First-principles data

Calculations on the point defect Cd_Ga (site 2 of 3) in Ga6Mn [Cmcm, orthorhombic] (1 in every 24 substituted) with DFT-HSE06 yield a DOS near EF (about ±0.4 eV) of 0.218 states/eV per atom.
Calculations on the point defect V_Bi (q = 0) in BiPd5Se [P4/mmm, tetragonal] (28 atoms/cell) with DFT-PBEsol (remark: doubtful: the average over energy may be far from the value at the Fermi level itself, and can even change the other way) yield a DOS near EF (about ±0.4 eV) of 0.585 states/eV per atom.
With DFT-HSE06, we obtain for Cu3CoMo4Nb4Ti4 [P-43m, cubic] a DOS near EF (about ±0.4 eV) of 0.632 states/eV per atom, a spin polarization near the Fermi level of 7.77 % and a largest local spin magnetic moment μ_spin of 1.771 Bohr magnetons.
With DFT-HSE06, we obtain for Al7Ag2La2Sr [C2/m, monoclinic] a DOS near EF (about ±0.4 eV) of 0.368 states/eV per atom.
Calculations on the point defect C_N (site 5 of 5) in Al2Ga4N5As [P3m1, trigonal] (1 in every 15 substituted) with DFT-PBEsol yield a DOS near EF (about ±0.4 eV) of 0.058 states/eV per atom.
Calculations on Y3LaTe4 [Cmmm, orthorhombic] with HISS yield a DOS near EF (about ±0.4 eV) of 0.510 states/eV per atom.
With r2SCAN+rVV10, we obtain for the point defect V_La (q = 0) in ZrLa3Sb5 [P63/mcm, hexagonal] (36 atoms/cell) a DOS near EF (about ±0.4 eV) of 0.415 states/eV per atom.
Calculations on Zn substituting for Ni in MgScNi4 [F-43m] (1 in 16) with rVV10 yield a DOS near EF (about ±0.4 eV) of 0.767 states/eV per atom.
Calculations on the point defect V_Ag (q = 0) (site 2 of 5) in ordered Ag3In0.25Al0.75 [P4/mmm, tetragonal] (32 atoms/cell) with DFT-HSE06 (remark: doubtful) yield a DOS near EF (about ±0.4 eV) of 0.288 states/eV per atom.
Calculations on the point defect V_O (q = 0) in In2Ba4O [P21/m, monoclinic] (28 atoms/cell) with DFT-HSE06 yield a DOS near EF (about ±0.4 eV) of 0.677 states/eV per atom.
Calculations on Zn4Au11Pt [R3m, rhombohedral] with TM (remark: doubtful) yield a DOS near EF (about ±0.4 eV) of 0.346 states/eV per atom.
Calculations on the point defect Au_Zn in InZnZr4C2 [P-6m2, hexagonal] (1 in every 4 substituted) with DFT-PBEsol yield a DOS near EF (about ±0.4 eV) of 0.562 states/eV per atom.
With DFT-PBEsol, we obtain for the point defect N_i (q = 0) in Au2Ca3Sr4 [C2/m, monoclinic] (27 atoms/cell) a DOS near EF (about ±0.4 eV) of 0.856 states/eV per atom.
With DFT-PBEsol, we obtain for NiCoIr6 [C2/m, monoclinic] a DOS near EF (about ±0.4 eV) of 1.174 states/eV per atom, a spin polarization near the Fermi level of -0.93 % and a largest local spin magnetic moment μ_spin of 1.044 Bohr magnetons.
Calculations on VTi2HfO8 [Immm, orthorhombic] with DFT-PBEsol yield a DOS near EF (about ±0.4 eV) of 0.290 states/eV per atom, a spin polarization near the Fermi level of 87.34 %, a modulus of rigidity (Hill average) of 105.0 GPa, a VRH Young's modulus of 273.0 GPa, a largest local spin magnetic moment μ_spin of 0.742 Bohr magnetons and a VRH Poisson's ratio of 0.300.
With TASK, we obtain for the point defect Zr_W in Cr2WV [P4/mmm, tetragonal] (1 in every 8 substituted) (remark: doubtful: the average over energy may be far from the value at the Fermi level itself, and can even change the other way) a DOS near EF (about ±0.4 eV) of 0.654 states/eV per atom.
With DFT-HSE06, we obtain for a neutral In vacancy (site 1 of 2) in ScTiCu4In2 [P4/mmm] (32-atom cell) a DOS near EF (about ±0.4 eV) of 0.320 states/eV per atom.
With BEEF-vdW, we obtain for Al5Mo [P6322, hexagonal] a DOS near EF (about ±0.4 eV) of 0.205 states/eV per atom.
Calculations on the point defect V_Ga (q = 0) (next to 4 P) in AlGa5N3P3 [Cm, monoclinic] (36 atoms/cell) with DFT-PBEsol yield a DOS near EF (about ±0.4 eV) of 0.083 states/eV per atom.
Calculations on the point defect Pb_Pd (13-fold site) in Sn2Pd6Te [P-62m, hexagonal] (1 in every 18 substituted) with DFT-r2SCAN yield a DOS near EF (about ±0.4 eV) of 0.408 states/eV per atom.
Calculations on the point defect Se_Te (q = 0) (site 1 of 2) in Sc6Si2Te3Se [P-1, triclinic] (36 atoms/cell) with DFT-HSE06 yield a DOS near EF (about ±0.4 eV) of 0.299 states/eV per atom.
Calculations on the point defect N_i (q = 0) in Al2CuNb [P4/mmm, tetragonal] (32 atoms/cell) with DFT-PBEsol yield a DOS near EF (about ±0.4 eV) of 0.311 states/eV per atom.
With DFT-r2SCAN, we obtain for L10 PtCo [P4/mmm, tetragonal] a DOS near EF (about ±0.4 eV) of 0.831 states/eV per atom, a spin polarization near the Fermi level of -64.20 % and a largest local spin magnetic moment μ_spin of 2.170 Bohr magnetons. Experiment gives it an ordered moment of 1.7 μB (for Co, on a powder).
With DFT-r2SCAN, we obtain for Si substituting for As (next to 6 Nb) in TaNbCAs [P-6m2] (1 in 8) a DOS near EF (about ±0.4 eV) of 0.310 states/eV per atom.
Calculations on the point defect Pd_Ir in Ir2RuSi2 [P-3m1, trigonal] (1 in every 12 substituted) with optB88-vdW yield a DOS near EF (about ±0.4 eV) of 0.519 states/eV per atom.
With DFT-PBEsol, we obtain for La5Si2Sb [Fmmm] a DOS near EF (about ±0.4 eV) of 1.188 states/eV per atom.
With HISS, we obtain for MnNb [Pm-3m, cubic] a DOS near EF (about ±0.4 eV) of 0.252 states/eV per atom.
Calculations on the point defect V_Ta (q = 0) (next to 2 Mo, 2 Ta and 4 W) in Mo2W3Ta3 [Amm2, orthorhombic] (32 atoms/cell) with DFT-r2SCAN yield a DOS near EF (about ±0.4 eV) of 0.622 states/eV per atom.
With DFT-PBEsol, we obtain for a neutral Te vacancy (site 2 of 2) in Y8SiBi3Te4 [R-3m] (32-atom cell) a DOS near EF (about ±0.4 eV) of 0.390 states/eV per atom.
With DFT-r2SCAN, we obtain for Ti2NbTa2C5 [R-3m] a DOS near EF (about ±0.4 eV) of 0.282 states/eV per atom.
With DFT-HSE06, we obtain for the point defect Sb_Sn in Sn2La2Sr [P4/mbm, tetragonal] (1 in every 12 substituted) a DOS near EF (about ±0.4 eV) of 0.578 states/eV per atom.
With AM05, we obtain for Pd2BiTe3 [P-3m1] a DOS near EF (about ±0.4 eV) of 0.497 states/eV per atom.